Simulation summary

| Formula | Symmetry | Case | Theory | Remark | Result | measured |
|---|---|---|---|---|---|---|
| Ru2PtNi9 | P4/mmm | - | PBEsol | doubtful: it includes the strain energy of another functional's geometry | heat of formation 0.10 eV atom⁻¹ | - |
| Co2Ni2SnGe | P3m1 | at 5 GPa | PBEsol | - | density of states within about 0.2 eV of the Fermi energy 0.857 states/eV per atom | - |
| Ge3Si2C | P3m1 | - | GFN1-xTB (tight binding) | - | lowest Γ-point phonon frequency excluding acoustic modes (imaginary reported as negative) 55.72 cm⁻¹ | - |
| BaSrHfSnO$_{6}$ | Pmmm | - | TPSS | - | computed E$_{g}$ (direct) 3.405 eV | - |
| niobium digermanide (NbGe$_{2}$) | Cmcm | - | PBEsol | doubtful: it includes the strain energy of another functional's geometry | heat of formation -0.26 eV atom⁻¹ | NbGe2 (hexagonal, P6222): formation enthalpy -87.1 kJ/mol (298 K, derived from disproportionation temperature and thermodynamic data) |
| BeCdNCl | P3m1 | external pressure of 5 GPa | PBEsol | - | lattice parameter along the a axis 3.507 angstrom; c lattice constant 5.926 angstrom; density 4.494 g/cc; average nearest-neighbor distance 1.851 angstrom | - |
| zinc-blende zirconium carbide | - | - | RPBE | - | atomic volume 16.7 Å3/atom | ZrC (Fm-3m): volume 12.98 Å³/atom (298 K, diffraction) |
| Sn$_{2}$Ge$_{2}$S$_{7}$Se | P3m1 | - | TASK | - | computed E$_{gap}$ 0.24 eV | - |
| WSeTe | - | sheet | r2SCAN | - | electron effective mass m* 0.35 m0 | - |
| ordered Hg$_{0.5}$Zn$_{0.5}$S | P3m1 | - | HSE06@PBE | - | computed E$_{g}$ (direct) 1.248 eV | - |
| ordered W$_{0.25}$Mo$_{0.75}$S$_{2}$ | Cmcm | - | LDA | - | computed E$_{gap}$ 0.70 eV | - |
| CrVP2 | Imm2 | - | PBEsol | - | density of states within about 0.2 eV of the Fermi energy 0.596 states/eV per atom; average Fermi velocity 2.954 10⁵ m/s | - |
| niobium phosphide (NbP) | I4$_{1}$md | - | rev-vdW-DF2 | - | bulk modulus 190 GPa | bulk modulus 207 GPa (synchrotron XRD in a diamond anvil cell) |
| intermetallic AuAgGa$_{2}$ | Fm$\bar{3}$m | - | PBE | - | lowest Γ-point phonon frequency excluding acoustic modes (imaginary reported as negative) 62.55 cm⁻¹ | - |
| niobium manganese nitride NbMnN | I4$_{1}$md | - | PET-OMat-S (machine-learned potential) | doubtful: it relaxed to a cell whose proportions differ from the given one's by over 8% | Voigt–Reuss–Hill shear modulus 60.32 GPa; modulus of elasticity (Hill average) 155.4 GPa; Poisson's ratio (Hill) 0.288; longitudinal sound velocity v$_{l}$ (polycrystalline) 5.336 km/s; transverse elastic wave velocity in the polycrystal 2.910 km/s; θ$_{D}$^el 415.5 K | - |
| CsP$_{4}$F$_{13}$ | I$\bar{4}$ | - | PBE+D3(BJ) | doubtful | electron effective mass m* 4.41 m0 | - |
| fcc copper | - | external pressure of 16 GPa | r2SCAN+D3(BJ) | - | density of states within about 0.2 eV of the Fermi energy 0.267 states/eV per atom; average Fermi velocity 11.83 10⁵ m/s | - |
| β-copper(I) chloride | - | uniaxial strain ∥ [11$\bar{2}$0]: -2% | GLLB-SC | - | computed E$_{gap}$ 2.54 eV | unstrained CuCl (F-43m): band gap 3.4 eV (direct) |
| stannite CZTS | - | - | PBE+D3 | - | atomic volume 19.8 Å3/atom | Cu2ZnSnS4 (I-4): volume 20.02 Å³/atom (293 K, diffraction) |
| intermetallic IrCo$_{3}$ | P$\bar{6}$m2 | (0001)-plane biaxial strain: +1% | PBEsol | - | out-of-plane strain normal to (0001) -0.665 % | - |
| HgCd$_{2}$SeTe$_{2}$ | I$\bar{4}$m2 | - | PET-OMat-S (machine-learned potential) | - | lowest Γ-point phonon frequency excluding acoustic modes (imaginary reported as negative) 27.49 cm⁻¹ | - |
| LiTaS3 | R3c | - | PBE | - | atomic volume 19.4 Å3/atom | - |
| gold scandium chloride AuScCl$_{4}$ | C2/m | - | PBE+D3(BJ) | - | computed E$_{gap}$ 1.06 eV | - |
| strontium zirconium tin oxide Sr$_{2}$ZrSnO$_{6}$ | I4/m | - | rev-vdW-DF2 | - | electron effective mass m* 0.52 m0 | - |